Simulation summary

At the DFT (LDA) level, the (100) surface of Y2AlSi2 (space group Immm) (6.1 Å film) shows a vacuum work function of 3.87 eV.
According to DFT-PBEsol, the (100) orthorhombic ruthenium disulfide surface (space group Pnnm) (film thickness 9.0 Å) has a vacuum work function of 5.01 eV.
According to DFT-PBEsol, the (10-10) trigonal Zr2HfN3 surface (space group P-3m1) (film thickness 5.5 Å) has a vacuum work function of 3.81 eV.
According to vdW-DF-C09, a sheet of LuNbSe6 (space group Pm) (1 layer) (remark: doubtful) has a vacuum work function of 5.62 eV.
At the PBE+D3 level, a neutral Sb-on-S antisite (next to 1 Bi and 2 Sb) in a sheet of BiSbS3 (20-atom cell) (remark: doubtful) shows a vacuum work function of 5.89 eV.
At the DFT-PBEsol level, a (110) thin film of ZrInCN (with a thickness of about 9 Å, orientation given in the ordered crystal's own axes) shows a vacuum work function of 3.63 eV.
At the DFT (LDA) level, the (010) surface of CoNiGeSi (space group Pmc21) (11.6 Å film) shows a vacuum work function of 4.62 eV.
According to DFT-r2SCAN, the (110) tetragonal Al4PtCoRu2 surface (space group P4/mmm) (film thickness 4.2 Å) has a vacuum work function of 4.80 eV.
At the DFT-PBE level, the (11-20) rhombohedral SnPb surface (space group R-3m) (film thickness 5.1 Å) shows a vacuum work function of 3.85 eV.
At the DFT-PBE level, the (010) orthorhombic MoW2 surface (space group Cmmm) (film thickness 4.8 Å) shows a vacuum work function of 4.09 eV.
According to DFT (LDA), the (11-20) hexagonal ordered NiSe0.5S0.5 surface (space group P-6m2) (film thickness 5.4 Å) has a vacuum work function of 5.13 eV.
At the DFT-PBEsol level, the (10-10) hexagonal hafnium nitride surface (space group P63/mmc) (film thickness 10.8 Å) shows a vacuum work function of 3.82 eV. Measurements on HfN (Fm-3m) find a work function of 3.7 eV.
At the DFT-PBE level, the (11-20) rhombohedral Si2CGe surface (space group R3m) (film thickness 5.2 Å) shows a vacuum work function of 4.78 eV.
At the optB86b-vdW level, a two-dimensional crystal of monoclinic SnTiS2Se2 (space group P2/m) (1-layer) shows a vacuum work function of 6.00 eV.
According to DFT-PBEsol, the (010) surface of NiSb2 (space group Pnnm) (6.3 Å film) has a vacuum work function of 4.45 eV.
According to DFT-PBEsol, the (11-20) alpha-zirconium surface (film thickness 4.8 Å) has a vacuum work function of 3.35 eV. In the lab, Zr (P63/mmc) shows a work function of 4.05 eV (photoelectric measurement).
According to revPBE, the (100) tetragonal WZrTe8 surface (space group P422) (film thickness 6.5 Å) has a vacuum work function of 4.39 eV.
According to DFT-r2SCAN, the (11-20) rhombohedral Sn4C3Ge surface (space group R3m) (film thickness 9.4 Å) (remark: doubtful) has a vacuum work function of 4.50 eV.
At the DFT-PBE level, the (001) face-centered cubic rhodium surface (film thickness 20.9 Å) shows a vacuum work function of 5.08 eV. In the lab, Rh (Fm-3m) shows a work function of 4.6 eV (photoelectric).
According to DFT-PBEsol, a (10-10) film of PdTe2 (about 11 Å thick, with S for the outermost Te) has a vacuum work function of 5.29 eV.
According to DFT-PBE, the (010) orthorhombic NiIrSi2 surface (space group Pmc21) (film thickness 6.0 Å) has a vacuum work function of 4.80 eV.
At the PBE+D3(BJ) level, a sheet of W3NbSe2Te6 (space group Pm) (2 layers) (remark: doubtful) shows a vacuum work function of 4.38 eV.
At the DFT-PBEsol level, the (101) face of white tin (tin) (film thickness 22.7 Å) shows a vacuum work function of 4.11 eV. In experiments on Sn (I41/amd), the work function is 4.42 eV.
According to DFT-PBEsol, the (100) surface of Ti4CN (space group I-4m2) (4.2 Å film) has a vacuum work function of 3.61 eV.